Computed values

When HTeY in #187 (under uniaxial strain of -2.4% in the [0001] direction) is calculated with r²SCAN, the lattice constant a is 4.029 Å, the lattice constant c is 4.129 Å, the density is 6.223 g/cm³, the mean distance to the nearest neighbour is 2.587 Å, the shortest distance from Y to its first shell of neighbours is 2.326 Å and the longest distance from Y to its first shell of neighbours is 2.326 Å. In the lab, unstrained HTeY (P-6m2) shows a = 4.01 Å.
We ran r²SCAN on ordered Ga0.8Al0.2As in #82 and found that its lattice constant a is 8.964 Å, its lattice constant c is 5.669 Å, its density is 4.960 g/cm³ and its mean distance to the nearest neighbour is 2.455 Å.
When AlBN2 in #156 (+1% (0001) biaxial strain) is calculated with r²SCAN, the lattice constant a is 2.886 Å, the lattice constant c is 4.632 Å, the density is 3.271 g/cm³, the mean distance to the nearest neighbour is 1.647 Å, the shortest distance from Al to its first shell of neighbours is 1.805 Å and the longest distance from Al to its first shell of neighbours is 1.884 Å.
We ran PBEsol on monoclinic dicopper tin trisulfide (pressurized to 6 GPa) and found that its lattice constant a is 6.456 Å, its lattice constant b is 11.17 Å, its lattice constant c is 6.468 Å, its density is 5.173 g/cm³, its mean distance to the nearest neighbour is 2.243 Å and its shortest distance from Sn to its first shell of neighbours is 2.379 Å. Experimentally, Cu2SnS3 (Cc) has a = 6.66, b = 11.54, c = 6.66 Å (powder, XRD, on the paper's own axes). Experimentally, Cu2SnS3 (monoclinic, Cc) at ambient pressure has a density of 4.708 g/cm³ (X-ray density).
When zinc(II) oxide in #186 (+0.5% (11-20) biaxial strain) is calculated with HSE06, the lattice constant a is 3.243 Å, the lattice constant c is 26.47 Å, the density is 5.635 g/cm³, the mean distance to the nearest neighbour is 1.981 Å, the shortest distance from Zn to its first shell of neighbours is 1.980 Å and the longest distance from Zn to its first shell of neighbours is 1.985 Å. As measured, unstrained ZnO (wurtzite, P63mc) has a density of 5.7 g/cm³ (300 K).
We ran r²SCAN on monoclinic Ga2S3 in Cc (at 2 GPa) and found that its lattice constant a is 11.02 Å, its lattice constant b is 6.348 Å, its lattice constant c is 6.985 Å, its density is 3.737 g/cm³ and its change in volume is -4.706 %. In the lab, Ga2S3 (Cc) shows a = 11.121, b = 6.409, c = 7.012 Å (powder, synchrotron X-ray diffraction, on the paper's own axes). In the lab, Ga2S3 (Cc) at ambient pressure shows a density of 3.7 g/cm³.
We ran r²SCAN on HgNa2SSe3Sn in #8 and found that its lattice constant a is 8.328 Å, its lattice constant b is 8.452 Å, its lattice constant c is 7.853 Å, its density is 4.426 g/cm³, its mean distance to the nearest neighbour is 2.565 Å and its β of the conventional cell is 120.6 °.
When AsNY2 in #123 (pressurized to 5 GPa) is calculated with r²SCAN, the lattice constant a is 3.776 Å, the lattice constant c is 5.374 Å, the density is 5.780 g/cm³, the mean distance to the nearest neighbour is 2.670 Å, the shortest distance from As to its first shell of neighbours is 2.670 Å and the longest distance from As to its first shell of neighbours is 2.687 Å.